DFT results

| Crystal | Space group | Case | Functional | Remark | Result | experiment |
|---|---|---|---|---|---|---|
| (11-20) ordered Mg0.5Zn0.5Se surface | P3m1 | film 10.2 angstroms in thickness | PBE | - | conduction band minimum below the vacuum level 3.60 eV | - |
| (110) zinc-blende ZnS surface | F-43m | film 15.2 angstroms in thickness | r²SCAN+D3(BJ) | - | ionisation energy 6.31 eV | ionisation energy = 7.5 eV ((110) face, photoemission) |
| ordered In0.5Ga0.5As0.5Sb0.5 | Pmn21 | - | PBEsol | - | formation energy per atom -0.13 eV atom⁻¹ | - |
| (010) CoNiAl2 surface | Pmc21 | film 14.8 angstroms in thickness | PBEsol | - | surface energy σ 2.24 J m-2 | - |
| ordered Si0.5Ge0.25Sn0.25 | P3m1 | lead atom occupying a tin lattice site, on 1 of 9 sublattice sites | PBEsol | - | cell parameter a 4.072 Å; lattice parameter c 6.734 Å; mean distance between the dopant and its 4 nearest neighbours 2.616 Å; change in cell volume per atom 0.463 % | - |
| Si4Ge3C | P-43m | - | r2SCAN | - | N(E) within ~0.4 eV of E_F 0.057 states/eV per atom | - |
| Si4C3Ge | Amm2 | arsenic atom occupying a germanium lattice site, on 1 of 4 sublattice sites | PBEsol | - | substitution energy E_sub -0.64 eV | - |
| ordered Sb2Se0.5S0.5Te2 | P1 | arsenic atom occupying a tellurium lattice site (site 1 of 4), on 1 of 12 sublattice sites | MACE-MPA-0 (machine-learned potential) | - | substitution energy E_sub 0.52 eV | - |
| PdNb2S6 | - | 2D sheet | r2SCAN | - | N(E) within ~0.4 eV of E_F 0.127 states/eV per atom | - |
| ordered Mg0.5Zn0.5Sn0.5Si0.5N2 | I-4 | - | PBE | - | alloy formation enthalpy from the I-4 parent compounds Mg2SnSiN4 and Zn2SnSiN4 -5.414 meV per atom | - |
| ordered Sn0.25Si1.25Ge0.5C | Pm | - | PET-MAD-S 1.6 (machine-learned potential) | - | volume 15.0 A^3/atom | - |
| ordered Sc0.8Al0.2N | C2/m | neutral native nitrogen interstitial, 30-atom supercell, referenced to the pure elements | PBEsol | - | formation energy E_f 2.89 eV | - |
| HfZrS2Se2 | Pm | Br substituting for Se (next to 2 Hf and 1 Zr), 1 in 8 | LDA | doubtful: it includes the strain energy of another functional's geometry | substitution energy E_sub -0.94 eV | - |
| (110) SrB6 surface | Pm-3m | film 5.9 angstroms in thickness | PBEsol | doubtful | workfunction 4.89 eV | SrB6 (Pm-3m): work function = 2.67 eV (thermionic emission) |
| Cu | Fm-3m | neutral N interstitial, 27-atom cell, from the pure elements | PBE+D4 | doubtful: it includes the strain energy of another functional's geometry | formation energy E_f 2.27 eV | - |
| PtInGa | F-43m | - | WC | - | N(E) within ~0.2 eV of E_F 0.413 states/eV per atom; Fermi velocity averaged over the Fermi surface 10.10 10⁵ m/s | - |